Simulation summary

* Cs₂TeCl₆ [Fm3̄m], in the unit cell of Rb₂TeCl₆: LDA (remark: without LO-TO splitting) top optical phonon 293 cm-1; vs experiment: unstrained Cs2TeCl6 (Fm-3m): highest zone-centre phonon 289 cm⁻¹ (single crystal, Raman)
* HfPtS₂Te₂, nanosheet, uniaxial ΔL/L_0 = +3% along the in-plane direction orthogonal to a shortest lattice vector: PBEsol calculated band gap 0.00 eV
* Hf3Si3N8 [P-6]: PBE energy of formation -1.10 eV/atom
* YTaO₄ [P4̄m2]: PBE calculated smallest direct gap 2.879 eV; vs experiment: YTaO4 (C2/c): band gap 5.0 eV (transmittance)
* SrAl₂HfO₆ [R32], at a pressure of 4.5 GPa: RPBE calculated smallest direct gap 3.755 eV
* YAlO₃ [Imma], -1.5% uniaxial strain parallel to [100]: r²SCAN (remark: doubtful) hole mass (harmonic mean over directions) 0.983 m_e
* CaCoO3 [Pm-3m]: r²SCAN density of states within about 0.2 eV of the Fermi level 0.598 states/eV per atom, spin polarisation near the Fermi level -74.64 %, largest spin moment on one atom 2.011 μB
* Be₂GaN₂Cl [P6̄m2], in the unit cell of Be₂LuN₂Cl: PBE (remark: without LO-TO splitting) top optical phonon 686 cm-1
* Y5Si3 [P63/mcm], -1.5% uniaxial strain along [0001]: LDA density of states within about 0.4 eV of the Fermi level 0.695 states/eV per atom
* Li₂IrIn [F4̄3m]: PBEsol density of states within about 0.2 eV of the Fermi level 0.314 states/eV per atom, mean Fermi velocity 7.960 10⁵ m/s
* W₂Si₃C₅ [I4̄m2]: r²SCAN volume 11.4 Å³/atom
* HfSi₂O₆ [C222]: PBE (remark: doubtful) volume 17.5 Å³/atom
* Cd₂SeTe [R3m], under biaxial strain of +1% in the (0001) plane: PET-OMAD-S (machine-learned potential) energy relative to the unstrained cell 1.436 meV/atom, mean in-plane stress, positive in tension 0.739 GPa
* Sc2V3BiO9 [Cmc21]: r²SCAN net moment 0.00 μB/atom
* Na₂CuClBr₂ [P3m1]: WC calculated band gap 1.29 eV
* WCrO6 [Cmm2], on the lattice of WMoO6: PBE (remark: doubtful) mean distance to the nearest neighbour 1.712 Å, mean distance from the Cr site to its 3 nearest neighbours 1.639 Å
* Lu₄IrAuAg₂ [R3̄m], -3.6% strain along [0001], no Poisson relaxation: revPBE density of states within about 0.2 eV of the Fermi level 0.578 states/eV per atom, energy relative to the unstrained cell 16.29 meV/atom, uniaxial stress, positive in tension -7.334 GPa
* Lu₃NbO₇ [Cmcm]: MACE-MPA-0+D3(BJ) (machine-learned potential) energy of formation -3.55 eV/atom
* NbSe₂, nanosheet, biaxial in-plane strain ε = +1%: LDA lowest optical phonon at the zone centre (negative if imaginary) 130.1 cm⁻¹
* CrMoN₂ [P6₃/mmc], +3.6% equibiaxial strain in (0001), other strain components zero: LDA (VWN) density of states within about 0.2 eV of the Fermi level 0.695 states/eV per atom
* Hf2VCN2 [P3m1]: PET-OMAD-S (machine-learned potential) lowest optical phonon at the zone centre (negative if imaginary) 105.7 cm⁻¹
* Hf2Nb2CrN5 [I4/mmm], +1.2% biaxial strain in the (001) plane: LDA density of states within about 0.2 eV of the Fermi level 0.444 states/eV per atom, spin polarisation near the Fermi level 4.00 %, largest spin moment on one atom 2.057 μB
* MgCdTe2 [R3m], on the lattice of MgZnTe2: SevenNet-l3i5 (machine-learned potential) lowest optical phonon at the zone centre (negative if imaginary) 17.98 cm⁻¹
* BiPSe₄ [Cm]: PBE (remark: doubtful: the gap is so narrow that the bands may be inverted) mean electron mass 0.30 m_e